Computed values

Compound; Symmetry; System; experiment; Method; Remark; Result
Sr2MgH6; P-3m1; [11-20] axis strained by +2%, remaining dimensions unchanged; -; r2SCAN; -; computed band gap 3.21 eV
PbCd2Te3; C2/c; -; -; PET-OMAD-S (machine-learned potential); -; compression modulus 47 GPa
Co2NiPtAl4; Pmm2; -; -; MACE-MPA-0 (machine-learned potential); -; lowest zone-centre optic mode frequency (negative when imaginary) 69.89 cm-1
MgNiO2; Pmmm; -; -; r2SCAN; -; ΔEf -2.09 eV atom⁻¹
La2AgAs2O; C2/m; uniaxially strained by +1.6% along [001]; -; HSE06; -; "distance from lanthanum to the furthest atom in its first coordination sphere 2.498 Å; mean lateral strain ε_lat -0.494 %"
Ga6P4SbAs; C222; -; -; rSCAN; -; electron band mass 0.13 m0
Cd5ZnS4Te2; P3m1; -; -; GAM; -; "stiffness matrix element C44 13.09 GPa; Poisson's ratio νH in the Hill approximation 0.347; polycrystalline P-wave velocity 3.502 km s⁻¹; polycrystalline transverse sound velocity 1.694 km s⁻¹; Debye temperature ΘD from the average sound velocity 183.4 K"
WAg12; Im-3; -; -; LDA; -; average DOS within approximately ±0.4 eV of the Fermi level 0.546 states/eV per atom
C7H7ClO4; P-1; +1.5% biaxial strain in the (010) plane; -; rVV10; doubtful; mh* (harmonic average over directions) 4.954 m0
C6HBr2N3O6; C2; P = 4.5 GPa; C6HBr2N3O6 (C2) at ambient pressure: volume = 14.61 Å³/atom (296 K, diffraction); PET-MAD-S 1.6+D3(BJ) (machine-learned potential); -; volume per atom 11.7 Å3/atom
In4Sb; P-3m1; fixed In4Bi cell; -; PBEsol; -; computed band gap 0.00 eV
MgHgTe2; Pmn21; -1.5% uniaxial strain along [010]; -; HSE06; -; computed band gap 1.31 eV